Simulation summary

formula & symmetry & system & functional & remark & result & measured \\
\hline
Al$_{3}$InSc$_{3}$N$_{7}$ & Cm, #8 & - & r2SCAN+rVV10 & - & theoretical widest gap near the Fermi level 1.848 eV; theoretical gap between filled and empty levels 1.848 eV & - \\
TiCaGeO$_{5}$ & C2/c, #15 & - & r²SCAN & - & lattice constant a 6.670 Å; lattice constant b 8.882 Å; lattice constant c 7.133 Å & - \\
TiV2Se6 & - & Fe substituting for V in a sheet, 1 in 6 & TM & doubtful & density of states within about 0.4 eV of the Fermi level 0.397 states/eV per atom; spin polarisation near the Fermi level 13.51 %; net spin moment of the cell 2.868 μB; largest spin moment on one atom 0.832 μB & - \\
chalcopyrite magnesium silicon arsenide & - & rhenium-for-magnesium substitution, on 1 of 16 sublattice sites & MACE-MPA-0 (machine-learned potential) & - & substitution energy 3.0 eV & - \\
Ti$_{5}$C$_{4}$O & R$\bar{3}$m, #166 & nitrogen-for-carbon substitution (site 1 of 2), on 1 of 16 sublattice sites & HISS & - & density of states within about 0.4 eV of the Fermi level 0.281 states/eV per atom & - \\
InGa3As4 & Pm-3m & - & HSE06 & - & density of states within about 0.4 eV of the Fermi level 0.411 states/eV per atom & - \\
Nb$_{3}$AsTe$_{3}$ & P6$_{3}$/m, #176 & lead-for-arsenic substitution, on 1 of 6 sublattice sites & r²SCAN & - & lattice constant a 10.52 Å; lattice constant c 3.633 Å; mean distance from the doped site to its 6 nearest neighbours 2.873 Å; change in volume per atom 1.980 % & - \\
CdSbSe$_{2}$I & C2/m, #12 & - & HISS+SOC & - & theoretical band gap 1.9 eV & - \\
Heusler MnCo2Si & Fm-3m & - & r2SCAN+rVV10 & - & density of states within about 0.4 eV of the Fermi level 0.303 states/eV per atom; spin polarisation near the Fermi level 86.84 %; largest spin moment on one atom 3.135 μB & ordered moment 3.57 μB (Heusler, for Mn) \\
Ga$_{2}$Au$_{3}$Pd$_{3}$Sr$_{2}$ & C2/m, #12 & - & r²SCAN & - & volume 21 Å³/atom & - \\
Zn$_{4}$Lu$_{3}$YP$_{4}$O$_{4}$ & Pm, #6 & - & vdW-DF2 & doubtful: it includes the strain energy of another functional's geometry & energy of mixing from LuZnPO and YZnPO in the R-3m structure 0.036 meV/atom & - \\
NaKRbSb & F$\bar{4}$3m, #216 & (1 1 0) slab, 11.5 Å thin film & r²SCAN & - & electron affinity 1.9 eV & - \\
MoTiSe$_{4}$ & Cm, #8 & two-dimensional crystal, N = 4 layers & rVV10 & - & density of states within about 0.2 eV of the Fermi level 0.646 states/eV per atom & - \\
CuAg$_{3}$ & P4/nmm, #129 & (1 0 0) slab, 4.3 Å thin film & PBEsol & - & surface energy 1.3 J/m2 & - \\
BiBaLi & P6$_{3}$/mmc, #194 & (11$\bar{2}$0) slab, 5.0 Å thin film & revTPSS & doubtful: it includes the strain energy of another functional's geometry & surface energy 0.5 J/m2 & - \\
Pd2AuAg2In2 & C2/m & (110) surface, 11.3 Å film & HSE06 & - & density of states within about 0.2 eV of the Fermi level 0.290 states/eV per atom & - \\
K2H6PbO6 & R-3 & S substituting for O, 1 in 24 & r2SCAN+rVV10 & doubtful: it relaxed to a cell whose proportions differ from the given one's by over 8% & substitution energy 2.4 eV & - \\
La2Cu4Ga3Sn & C222 & Zn substituting for Ga (5-fold site), 1 in 9 & HSE06 & - & density of states within about 0.4 eV of the Fermi level 0.439 states/eV per atom & - \\
SnGeN2 & Ima2 & Al substituting for Sn, 1 in 8 & HSE06 & - & theoretical widest gap near the Fermi level 0.339 eV; theoretical gap between filled and empty levels 0.000 eV & - \\
SnSb$_{4}$Se$_{7}$ & P$\bar{3}$m1, #164 & bromine-for-selenium substitution (site 4 of 4), on 1 of 28 sublattice sites & r2SCAN+rVV10 & - & lattice constant a 4.074 Å; lattice constant c 22.82 Å; mean distance from the doped site to its 6 nearest neighbours 3.108 Å; change in volume per atom 1.207 % & - \\
MoW$_{3}$S$_{2}$Se$_{4}$Te$_{2}$ & P3m1, #156 & arsenic-for-selenium substitution (site 3 of 4), on 1 of 12 sublattice sites & rev-vdW-DF2 & doubtful & net spin moment of the cell 0.321 μB; largest spin moment on one atom 0.036 μB & - \\
ZnSn$_{3}$O$_{4}$ & Pm, #6 & - & LDA & - & electron effective mass 0.35 m_e & - \\
Ga$_{2}$PdSc$_{3}$ & P4/mmm, #123 & - & r2SCAN+SOC & - & density of states within about 0.2 eV of the Fermi level 0.394 states/eV per atom & - \\
HfS$_{3}$ (hafnium trisulfide) & P2$_{1}$/m, #11 & - & CAM-B3LYP & - & theoretical widest gap near the Fermi level 4.710 eV; theoretical gap between filled and empty levels 4.710 eV & optical gap 2.8 eV (ZrSe3 type, optical absorption) \\
ordered Ta$_{1.5}$Nb$_{0.5}$Mo & P4/mmm, #123 & (1 1 0) slab, 9.1 Å thin film & vdW-DF-cx & - & work function 4.2 eV & - \\
CoCeGe & P4/nmm, #129 & (1 0 0) slab, 4.1 Å thin film & BEEF-vdW & - & magnetic moment 0.2 μB/atom & - \\
Ba2MgSn6 & P-3m1 & (10-10) surface, 18.0 Å film & HSE06 & doubtful & density of states within about 0.2 eV of the Fermi level 0.240 states/eV per atom & - \\
MoTa$_{2}$W$_{6}$Nb$_{3}$ & Immm, #71 & - & PET-OMat-S (machine-learned potential) & - & transverse speed of sound in a polycrystal 2.286 km/s; elastic Debye temperature 298.4 K & - \\
ScB$_{4}$ & P4/mbm, #127 & - & r²SCAN & - & volume 9 Å³/atom & - \\
Hg$_{2}$TeBr$_{3}$ & P2$_{1}$/c, #14 & - & HSE06+D3(BJ) & - & theoretical widest gap near the Fermi level 2.733 eV; theoretical gap between filled and empty levels 2.733 eV & band gap 2.03 eV (optical absorption edge) \\
L11 PtCu & R-3m & Sn substituting for Pt, 1 in 16 & PBEsol & - & density of states within about 0.4 eV of the Fermi level 0.507 states/eV per atom & - \\
AlCu$_{2}$Ni$_{3}$ & P$\bar{3}$m1, #164 & - & PBEsol & - & density of states within about 0.4 eV of the Fermi level 0.920 states/eV per atom; shear modulus (Hill average) 81.07 GPa; Young's modulus (Hill average) 213.1 GPa; elastic constant C11 333.7 GPa; elastic constant C12 136.1 GPa; elastic constant C13 106.9 GPa & - \\